DFT results

| Compound | Symmetry | System | experiment | Functional | Remark | Result |
|---|---|---|---|---|---|---|
| MgAg2SiO4 | I-4 | - | - | hybrid DFT (HSE06) | - | total magnetic moment per atom 0.00 μB/atom |
| cubic Mn7BiO12 | - | neutral O-site vacancy, O-rich conditions | - | DFT (r2SCAN) | - | defect formation enthalpy ΔHf 3.74 eV |
| GaMnIr2 | Fm-3m | (110)-oriented surface | - | DFT (r2SCAN) | - | work function 4.91 eV |
| LaMgNi2Si2 | P-3m1 | - | - | DFT (r2SCAN) | - | crystal density 5.50 g/cm³; signed distance to the hull of all other phases (positive above) 28 meV/atom; cohesion energy 4.68 eV per atom; electronic DOS g(EF) 0.62 per eV per atom |
| InF3 | R-3c | - | volume = 15.19 Å³/atom (diffraction) | DFT (r2SCAN) | - | V/N 14.8 A^3/atom |
| cubic spinel Cr2CdO4 | - | - | - | DFT (r2SCAN) | - | E_form -2.15 eV per atom |
| IrSr4O6 | R-3c | - | - | hybrid DFT (HSE06) | - | computed minimum direct band gap 1.44 eV |
| Al4YGd | F-43m | - | - | DFT (r2SCAN) | - | crystal density 4.82 g/cm³; signed distance to the hull of all other phases (positive above) 3 meV/atom; cohesion energy 4.32 eV per atom; electronic DOS g(EF) 0.40 per eV per atom |
| half-Heusler SnNiTi | - | - | density = 7.14 g/cm³ (AgAsMg type, powder, X-ray density) | DFT (r2SCAN) | - | crystal density 7.26 g/cm³; signed distance to the hull of all other phases (positive above) -145 meV/atom; cohesion energy 4.75 eV per atom |
| Ni3Pt | Pmmm | (021) surface | - | DFT (r2SCAN) | - | surface energy per unit area 1.89 J/m^2 |
| Dy2TeS2 | Immm | - | - | DFT (r2SCAN) | 4f moments left out | total magnetic moment per atom 0.00 μB/atom |
| Cu3AsSe4 | I-42m | - | - | r2SCAN+rVV10 | - | elongation of the crystal's equilibrium form 1; Wulff shape flatness 1.04; Wulff-averaged surface energy 0.45 J/m^2; ΔEf (5 nm particle) -0.104 eV per atom; Wadell sphericity of the Wulff polyhedron 0.93; {001} Wulff area fraction 0.6 % |
| La4SiO2 | Cmcm | neutral O vacancy, O-rich | - | DFT (r2SCAN) | - | defect formation enthalpy ΔHf 6.21 eV |
| CdLiNaO2 | C2/m | - | - | hybrid DFT (HSE06) | - | computed minimum direct band gap 2.78 eV; computed Eg^SOC 2.77 eV |
| Mg4PdAl3Cr4S16 | P2/m | - | - | hybrid DFT (HSE06) | - | computed Eg 0.80 eV |
| Cd7Sm2 | P-3m1 | - | - | DFT (r2SCAN) | 4f moments left out | total magnetic moment per atom 0.00 μB/atom |
| Hg7Cd16RhSe16S8 | P1 | - | - | r2SCAN+rVV10 | - | V/N 27.2 A^3/atom |
| Tb3PSe2 | Immm | (010)-oriented surface | - | RPBE | on (010), next to P and Tb, at a higher saddle than the lowest, with the bond at 1.61 Å | N2 dissociation TS energy (RPBE) 2.874 eV |
| Ca2Pt4Al3 | Cmce | - | - | DFT (r2SCAN) | - | V/N 17.8 A^3/atom |
| Sc5Cu5O13 | P1 | - | - | DFT (r2SCAN) | - | shear elastic modulus 63 GPa; elastic modulus 165 GPa |
| Ba2Si5N8 | Pmn2_1 | - | - | DFT (r2SCAN) | - | crystal density 4.63 g/cm³; signed distance to the hull of all other phases (positive above) -18 meV/atom; cohesion energy 5.75 eV per atom |
| ordered CdSiSb0.5As1.5 | C2 | - | - | r2SCAN+rVV10 | - | crystal density 5.18 g/cm³; signed distance to the hull of all other phases (positive above) 35 meV/atom; cohesion energy 3.15 eV per atom |
| K2PbO2 | P-1 | - | - | r2SCAN+rVV10 | - | bulk modulus B0 27 GPa |
| monoclinic fergusonite-type NbHoO4 | - | - | - | DFT (r2SCAN) | - | elongation of the crystal's equilibrium form 1.081; Wulff shape flatness 1.35; dominant facet family's share of the equilibrium crystal shape (ECS) area 29 %; Wulff-averaged surface energy 1.12 J/m^2; ΔEf (5 nm particle) -3.382 eV per atom; Wadell sphericity of the Wulff polyhedron 0.91 |
| Mn2SrP2 | I4/mmm | (001)-oriented surface | - | DFT (r2SCAN) | - | ionization potential (IP) 1.53 eV |
| Sr23YZr4O32 | Cmmm | - | - | r2SCAN0 | - | crystal density 4.83 g/cm³; signed distance to the hull of all other phases (positive above) 48 meV/atom |
| calcite-type GaBO3 | R-3c | - | - | r2SCAN+rVV10, from the elastic constants | - | vL (polycrystal) 8.70 km/s; transverse elastic wave velocity vt of the polycrystalline material 4.89 km/s; Debye characteristic temperature from elastic data 785 K |
| Tl3TaSe2S2 | Fmm2 | - | - | r2SCAN+rVV10 | - | DOS effective mass of electrons mde 4.29 m₀; DOS effective mass md* for holes 0.78 m₀; minimum energy separation to the next conduction band for states near the CBM 0.03 eV; smallest principal value of the conduction-band effective mass tensor 0.49 m₀; m*e along the heaviest axis 3.05 m₀; energy separation between the CBM and the opposite-spin conduction band edge 0.00 eV |
| LiGaGe | P63mc | - | density = 4.84 g/cm³ (hexagonal, from lattice constants) | DFT (r2SCAN) | - | crystal density 4.85 g/cm³; signed distance to the hull of all other phases (positive above) 9 meV/atom; cohesion energy 3.08 eV per atom; electronic DOS g(EF) 0.01 per eV per atom |
| Zr3N4 | Pnma | Pb on Zr's site | - | the study of a defect (r2SCAN, against HSE06's band edges) | - | formation energy of the defect with the Fermi level at mid-gap, under growth conditions that favour it 4.12 eV |
| Ca3Ti2O7 | Cmc21 | - | - | HSEsol | - | total magnetic moment per atom 0.00 μB/atom |
| Al3PdMg2 | R-3m | (11-23)-oriented surface | - | DFT (r2SCAN) | - | work function 4.06 eV |